Computed values

PBE gives hcp nickel (10-10) (10.8 Å slab) a work function of 4.91 eV. When Ni (Fm-3m) is measured, the work function is 4.91 eV (approximate, photoelectric threshold). PBE predicts that Sb(Sn) in rhombohedral CdZnSnGeO6 [R3, no. 146] (1/4 substitution) has a lattice constant a of 5.329 Å, a lattice constant c of 15.58 Å, a mean distance from the doped site to its 6 nearest neighbours of 2.053 Å and a change in volume per atom of 0.700 %. PW91 gives Vac(C)^{0} (next to 4 Mo and 2 W) in orthorhombic WMoC2 [Pmm2, no. 25] (32-atom cell, μi = μi(pure element)) (remark: doubtful: it includes the strain energy of another functional's geometry) a formation energy of 2.29 eV. MACE-MPA-0 (machine-learned potential) predicts that HfNb2CN2 [C2/m] has a volume of 11.4 Å³ per atom. HSE06 gives rock-salt NaCl [Fm-3m, no. 225] a computed band gap of 6.56 eV. Experiment gives it a band gap of 9.0 eV. PBEsol gives tetragonal Hf2ZrTi2N5 [I4/mmm, no. 139] a lattice constant a of 3.123 Å, a lattice constant c of 22.07 Å, a density of 9.475 g/cm³, a mean distance to the nearest neighbour of 2.170 Å and a shortest distance between two atoms of 2.136 Å. PBEsol predicts that As(Si) (site 1 of 5) in monoclinic Pt8GeSi7 [Pm, no. 6] (dopant: As, 7.14%) has a density of states within about 0.4 eV of the Fermi level of 0.270 states/eV per atom. PET-OMat-S (machine-learned potential) gives Sb substituting for Ta in ZrTaNb2N4 [P3m1] (1 in 4) a substitution energy of 5.71 eV. PBE predicts that a neutral Se vacancy (site 2 of 2) in a sheet of Hf3S4Se2 (27-atom cell) (remark: doubtful) has a work function of 4.82 eV. PBEsol gives Vac(Si)^{0} (site 3 of 13) in rhombohedral GeSi13 [R3m, no. 160] (supercell size: 42 atoms) (remark: doubtful) a net spin moment of the cell of 0.113 μB and a largest spin moment on one atom of 0.013 μB. r²SCAN predicts that the (100) surface of orthorhombic TiNiSi [Pnma] (9.1 Å film) (remark: doubtful: it includes the strain energy of another functional's geometry) has a surface energy of 2.85 J/m². PET-OMat-S (machine-learned potential) gives tetragonal lithium tetrathiophosphate (100) [I-42m, no. 121] (5.6 Å slab) a surface energy of 0.42 J/m². PBEsol gives monoclinic HfTi2VO8 [P2/m, no. 10] a largest spin moment on one atom of 0.953 μB. PBEsol predicts that a (110) film of CdGeAs2 (about 8 Å thick (on the ordered crystal's own axes), with P for the outermost As) has a mean distance to the nearest neighbour of 2.417 Å, a height between the outermost atoms of 7.003 Å and a distance from a replaced site to the nearest atom of the rest of the film of 2.235 Å. r2SCAN+rVV10 gives triclinic Ga4Sc3AlO12 [P1, no. 1] a volume of 11.2 Å³ per atom. r²SCAN gives Al(Ni)^{0} in trigonal NiCuAl [P3m1, no. 156] (supercell size: 27 atoms) a mean outward shift of the defect site's first shell of neighbours of 0.009 Å and a largest shift of a host atom of 0.069 Å. PBE predicts that orthorhombic Mo2WO9 [Cmmm, no. 65] has a formation energy of -1.94 eV per atom. LDA predicts that monoclinic TiSnSe4 [C2/m, no. 12] (remark: without LO-TO splitting) has a highest zone-center phonon frequency of 278 cm⁻¹. PBEsol predicts that delta′-niobium(III) nitride (10-10) [P6_3/mmc, no. 194] (10.2 Å slab) has a density of states within about 0.2 eV of the Fermi level of 0.495 states/eV per atom. PBE predicts that orthorhombic In2GaAs3 [F222, no. 22] has a computed band gap of 0.00 eV. PBEsol predicts that a (0001)-oriented film of trisilicon tetranitride (approximately 7 Å thick) has a lattice constant a of 7.648 Å, a mean distance to the nearest neighbour of 1.682 Å and a height between the outermost atoms of 6.374 Å. HSE06@PBE predicts that rutile germanium(IV) oxide (001) (4.4 Å slab) has an electron affinity of 6.30 eV. PBE predicts that S(C) (site 2 of 2) in trigonal Ta3Nb3C2N [P3, no. 143] (dopant: S, 16.7%) has a density of states within about 0.4 eV of the Fermi level of 0.356 states/eV per atom. PBE gives orthorhombic Hf2SiGeO8 [Immm, no. 71] a mean electron effective mass of 0.39 electron masses. PBEsol gives orthorhombic AuCuSn8 [C222, no. 21] a computed band gap of 0.00 eV. r2SCAN+D4 predicts that Si(N) in tetragonal InGaAl2N4 [P-42m, no. 111] (1/16 substitution) has a computed widest gap near the Fermi level of 0.815 eV. PBE predicts that orthorhombic WCrSi4 (100) [Cmmm, no. 65] (6.7 Å slab) (remark: doubtful) has a work function of 4.30 eV. r2SCAN+rVV10 gives rhombohedral ZnHgTe2 (11-20) [R3m, no. 160] (11.3 Å slab) an ionization potential of 5.23 eV. rev-vdW-DF2 gives a neutral Se vacancy (next to 2 Mo and 1 W) in NbW2MoSe8 [Pmm2] (24-atom cell, from the pure elements) a formation energy of 3.22 eV. r²SCAN predicts that a (001)-oriented film of CoNiGeSi (with a thickness of about 9 Å, orientation given in the ordered crystal's own axes) has a density of states within about 0.2 eV of the Fermi level of 0.423 states/eV per atom. PET-MAD-S 1.6 (machine-learned potential) predicts that orthorhombic zinc silicon nitride (100) [Pna2_1, no. 33] (5.2 Å slab) has a surface energy of 1.86 J/m². r²SCAN gives Zr(Sr) in cubic SrCd [Pm-3m, no. 221] (dopant: Zr, 3.7%) a lattice constant a of 4.013 Å, a mean distance from the doped site to its 8 nearest neighbours of 3.120 Å and a change in volume per atom of -2.056 %.